Computed values

- Mo2Co2BeSi (Cmcm): r²SCAN enthalpy of formation -0.32 eV atom⁻¹
- TlPa3O8 (P63/mmc): HSE theoretical bandgap 2.74 eV
- Mn6Sn2C3 (P42/m): r²SCAN density ρ 6.97 g/cm3, energy above the convex hull of competing phases 87 meV per atom, cohesive energy per atom 4.43 eV atom⁻¹, DOS(EF) 0.39 per eV per atom
- NiPdCuIn(111) (Pmmm), sites: 2: RPA, on RPBE's structures adsorption energy of CO in the random phase approximation -1.31 eV
- FeCrO(PO4) (Pnma), u: Cr 2.5: r2SCAN+U with 2.5 eV on Cr O₂ evolution overvoltage 0.42 V, ΔG_O* − ΔG_OH* 1.65 eV, OH adsorption free energy 0.84 eV
- Zr3Bi2P2 (R-3m): r2SCAN+D4 shear modulus 18 GPa, Young modulus 49 GPa
- Sr2Pb6La4V5S22 (P-1): HSE theoretical bandgap 0.79 eV
- InAl2N3 (Cc): r²SCAN theoretical bandgap 2.51 eV
- La2Pt2O5 (P42/m), N-for-O substitution (N_O): r2SCAN, against HSE06's band edges donor depth below Ec 2.68 eV, acceptor level above the VBM 1.51 eV, distance of the deepest charge transition level from the closer band edge 1.51 eV, acceptor-related emission peak energy 1.25 eV, classical barrier for nonradiative carrier capture 0.81 eV
- CoCu3Al4 (P4/mmm): r2SCAN, from the Fermi surface average plasma frequency ωp 5.13 eV
- Sr2ZrSnSi2O10(110) (P-1), against: GaN: HSE06, as a correction to r2SCAN E_vac − EC (HSE06) 1.77 eV
- Nb8O (Fmmm): r²SCAN shear modulus 50 GPa, Young modulus 137 GPa
- Cs6LiGa4NbS12(310) (C2): r²SCAN surface energy γ 0.14 J/m²
- LaMgGe (P4/nmm), (103) surface: r²SCAN surface energy γ 0.94 J/m²
- CdZnIn4Se4S4 (F-43m): r²SCAN r2SCAN high-frequency relative permittivity 7.22
- Nb2N3 (Ia-3): r²SCAN bulk modulus B0 262 GPa [lab value: Nb2N3 (Pnma): bulk modulus 300 GPa (compression in a diamond anvil cell)]